Computed values

As measured, CaMg2Bi2 (P-3m1) at ambient pressure has a thermal conductivity of 2.91 W/(m K) (polycrystal, 295 K, less the electrons' part, measured total less Wiedemann-Franz electronic part). As measured, CaMg2Bi2 (P-3m1) at ambient pressure has a thermal conductivity of 2.9 W/(m K) (polycrystal, 302 K, less the electrons' part). CaMg₂Bi₂ [No. 164] (at 2 GPa) was studied in DFT-r2SCAN, where its frequency of the lowest Γ-point optical mode (negative values denote imaginary frequencies) equals 62.54 cm-1, its κl,avg (300 K) equals 6.533 W/m-K, its basal-plane (⊥ c) lattice thermal conductivity at T = 300 K equals 6.441 W/m-K, its κph ∥ c at 300 K equals 6.717 W/m-K and its directionally averaged lattice thermal conductivity at 300 K without isotope scattering equals 6.569 W/m-K. Within r²SCAN+D3(BJ), Mo₃S₃Se₂Te [No. 156] (remark: without LO-TO splitting) is found to have a highest-frequency Γ mode without LO–TO splitting of 454 cm-1.